DFT results

| crystal | symmetry | system | method | remark | result | measured |
|---|---|---|---|---|---|---|
| ThAl | Cmcm, #63 | uniaxially strained by +1.2% along [100] | r²SCAN | - | lattice parameter along the a axis 4.542 Å; unit-cell edge length b 11.43 Å; lattice parameter c 4.165 Å; density 7.960 g/cc; average nearest-neighbor distance 2.915 Å; shortest Th–X distance (X in the first shell) 3.189 Å | ThAl (Cmcm): a = 4.42 Å (on the paper's own axes); unstrained ThAl (Cmcm): density = 8.111 g/cm³ (X-ray density) |
| RuFe₃Pb₄ | R3, #146 | - | GGA-PBEsol | - | formation energy per atom 0.5 eV per atom | - |
| KMnP | P4/nmm, #129 | ε_biax = +3% in the (001) plane | GGA-PBE | not the ground state | lattice parameter along the a axis 3.908 Å; lattice parameter c 10.48 Å; density 2.594 g/cc; average nearest-neighbor distance 2.637 Å; shortest Mn–X distance (X in the first shell) 2.288 Å; longest Mn–X distance (X = first-shell neighbor) 2.288 Å | unstrained KMnP (P4/nmm): a = 4.275, c = 7.668 Å (diffraction) |
| V₆FeNi | Pm-3, #200 | - | MACE-MPA-0 (machine-learned potential) | - | mean atomic volume 12 Å³/atom | - |
| CoFe | P-6m2, #187 | +4.5% shear deformation between [0001] and [11-20] | MEAM (force field) | not the ground state | strain-induced change in total energy 4.902 meV atom⁻¹; shear component of the stress tensor 3.002 GPa | - |
| W₅Mo₂ | Fmmm, #69 | - | GGA-PBE | - | mean density of states in a window of roughly ±0.2 eV centred on E_F 0.495 states/eV per atom; Hill shear modulus 138.5 GPa; Young's modulus E in the Hill approximation 358.6 GPa | - |
| NdMn7O12 | Im-3 | - | PBE+U | - | mean atomic volume 11 Å³/atom | - |
| argutite (germania) | - | ε_biax = +1% in the (001) plane | AM05 | - | mean atomic volume 10 Å³/atom | unstrained GeO2 (P42/mnm): volume = 9.22 Å³/atom (diffraction) |
| PbGe₂SnTe₅ | P3m1, #156 | ε_biax = +1% in the (0001) plane | rev-vdW-DF2 | - | lattice strain perpendicular to the (0001) planes -1.236 % | - |
| α-Zr | P63/mmc | - | PET-OMat-S (machine-learned potential) | - | Hill shear modulus 28.43 GPa; Young's modulus E in the Hill approximation 77.08 GPa; c11 121.9 GPa; c12 76.35 GPa; c13 61.84 GPa; c33 157.7 GPa | shear modulus = 35.8 GPa (polycrystal), Young's modulus = 99.284 GPa, C11 = 143.4 GPa (hcp, single crystal, 298 K), C12 = 73.04 GPa (α (hcp), single crystal, 298 K, adiabatic), C13 = 64.8 GPa (α, single crystal, 73 K), C33 = 164.8 GPa (single crystal, ultrasonic) |
| tantalum diselenide | P6₃/mmc, #194 | same cell size and shape as TaS₂ | DFT-LDA | - | mean density of states in a window of roughly ±0.2 eV centred on E_F 0.645 states/eV per atom | - |
| HfRhGe | P-62m, #189 | ε_biax = -3% in the (0001) plane | GGA-PBEsol | - | mean atomic volume 16 Å³/atom | - |
| TiNbB₂ | P4/mmm, #123 | - | PET-MAD-S 1.6 (machine-learned potential) | - | Hill shear modulus 128.0 GPa; Young's modulus E in the Hill approximation 313.9 GPa; c11 355.2 GPa; c12 133.9 GPa; c13 79.10 GPa; c33 423.8 GPa | - |
| Sn₂Ge₂SeSTe₂ | Pm, #6 | ε_biax = -1.5% in the (001) plane | DFT-LDA | - | mean atomic volume 25 Å³/atom | - |
| ZrTiSi2 | Cmmm | - | WC | doubtful | average electron speed at the Fermi level 3.600 10⁵ m/s | - |
| ordered InP₀.₇₅As₀.₂₅ | Cm, #8 | ε_biax = +1% in the (010) plane | GGA-PBEsol | - | longest In–X distance (X = first-shell neighbor) 2.643 Å; lattice strain perpendicular to the (010) planes -0.678 % | - |
| K2HgSnBr6 | P4/mmm | on the lattice of K2HgSnCl6 | GGA-PBE | - | calculated energy gap 0.0 eV | - |
| Ti4CN3 | C2/m | -0.8% uniaxial strain along [100] | GFN1-xTB (tight binding) | - | mean atomic volume 9 Å³/atom | - |
| InLiS | P4/mmm, #123 | - | GGA-PBE | - | formation energy per atom -0.6 eV per atom | - |
| TiSn₂S₃Se₃ | - | nanosheet, uniaxially strained by +0.5% along a shortest lattice vector | PET-MAD-S 1.6+D3(BJ) (machine-learned potential) | - | strain-induced change in total energy 0.214 meV atom⁻¹; uniaxial membrane stress (negative in compression) 0.336 N/m | - |
| GeSi11 | C2 | - | GGA-PBE | doubtful | electron effective mass m* 0.27 m0 | - |
| zinc metagermanate | R3c, #161 | same cell size and shape as ZnSnO₃ | TPSS | doubtful | hole effective mass (harmonic mean over directions) 2.229 m0 | - |
| Al2O3 | R3m | -3% biaxial strain in the (0001) plane, other dimensions held | PET-OMAD-S (machine-learned potential) | without LO-TO splitting | ω_max(Γ) 994 cm-1 | unstrained Al2O3 (corundum, R-3c): highest zone-centre phonon = 751 cm⁻¹ (ceramic, Raman backscattering) |
| MgSn2O5 | Cmcm | +2% uniaxial strain along [010] | GGA-PBEsol | - | strain-induced change in total energy 3.193 meV atom⁻¹; uniaxial stress (+ tensile, − compressive) 4.046 GPa | - |
| KCuH₃ | I4/mcm, #140 | - | GGA-PBEsol | - | lattice parameter along the a axis 5.660 Å; lattice parameter c 6.947 Å; density 3.154 g/cc; shortest K–X distance (X in the first shell) 2.684 Å; longest K–X distance (X = first-shell neighbor) 2.830 Å | - |
| ordered Ga₀.₅Al₀.₅P | P3m1, #156 | P3m1 atomic arrangement with 12% mixed pairs | RPBE | - | formation energy per atom -0.5 eV per atom | - |
| MoVSeTe₃ | P3m1, #156 | - | MACE-MPA-0 (machine-learned potential) | doubtful: it includes the strain energy of another functional's geometry | formation energy per atom -0.4 eV per atom | - |
| HfW₂TiO₈ | Cmmm, #65 | uniaxially strained by -0.5% along [001] | r²SCAN | - | mean atomic volume 11 Å³/atom | - |
| Cd3TeS2 | Cmc21 | +3.6% uniaxial strain along [100] | DFT-LDA | - | mean atomic volume 27 Å³/atom | - |
| ordered MgS₀.₆Se₀.₄ | I-4m2, #119 | - | r²SCAN | - | formation energy per atom -1.6 eV per atom | - |
| tantala | Cmmm, #65 | - | HSE | - | calculated direct gap E_g,dir 4.159 eV | Ta2O5 (Amm2): band gap = 4.0 eV (powder, diffuse reflectance) |
| titanium dioxide(B) | - | uniaxially strained by +2.4% along [001] | GGA-PBE | - | electron effective mass m* 1.80 m0 | unstrained TiO2 (anatase, I41/amd): electron mass = 1 m_e (approximate) |